K2Si2O5 (space group Cc)
functional: HSE
calculated band gap: 6.1 eV

Ti<sub>2</sub>Ga (space group P6<sub>3</sub>/mmc, hexagonal)
functional: r2SCAN0
volume: 16 Å³ per atom
observed: volume = 16.15 Å³/atom (diffraction)

Th<sub>2</sub>Se<sub>5</sub> (space group Pbcn, orthorhombic)
functional: HSEsol
calculated band gap: 1.4 eV

K<sub>2</sub>AgIn<sub>3</sub>Se<sub>6</sub> (space group C2/c, monoclinic), geometry optimized at the r²SCAN+rVV10 level
functional: r2SCANh
calculated band gap: 2.2 eV

Sm<sub>4</sub>GaSbS<sub>9</sub> (space group Aea2, orthorhombic)
functional: r2SCAN+D4
volume: 23 Å³ per atom
observed: volume = 22.52 Å³/atom (293 K, diffraction)

A15 V<sub>3</sub>Si (space group Pm-3n, cubic)
functional: RPBE
bulk modulus: 186 GPa
observed: bulk modulus = 177 GPa

rhombohedral perovskite LaAlO<sub>3</sub>
functional: B3LYP
energy of formation: -3.6 eV per atom
observed: formation enthalpy = -1801.6 kJ/mol, or -3.7345 eV/atom (perovskite, 298 K)

chalcopyrite AgGaSe2 (space group I-42d)
functional: r2SCAN+D4
lattice constant a: 5.992 Å
lattice constant c: 10.934 Å
observed: a = 5.98 Å (chalcopyrite, 300 K)

α-La<sub>2</sub>S<sub>3</sub>
functional: vdW-DF3-opt2
lattice constant a: 7.544 Å
lattice constant b: 4.137 Å
lattice constant c: 15.749 Å
observed: a = 7.66, b = 4.22, c = 15.95 Å (diffraction, on the paper's own axes)

NaIn(TeO<sub>3</sub>)<sub>2</sub> (space group Pbca, orthorhombic), at the r2SCAN geometry
functional: an optimally tuned hybrid with spin-orbit coupling
calculated band gap: 5.1 eV

BiSbTeSe<sub>2</sub> (space group R3m, rhombohedral)
functional: GGA-PBE
lattice constant a: 4.217 Å
lattice constant c: 31.277 Å
observed: a = 4.16, c = 29.41 Å (powder XRD of crushed crystals)

Ru
functional: r2SCAN0
lattice constant a: 2.676 Å
lattice constant c: 4.210 Å
observed: a = 2.706, c = 4.282 Å (hcp)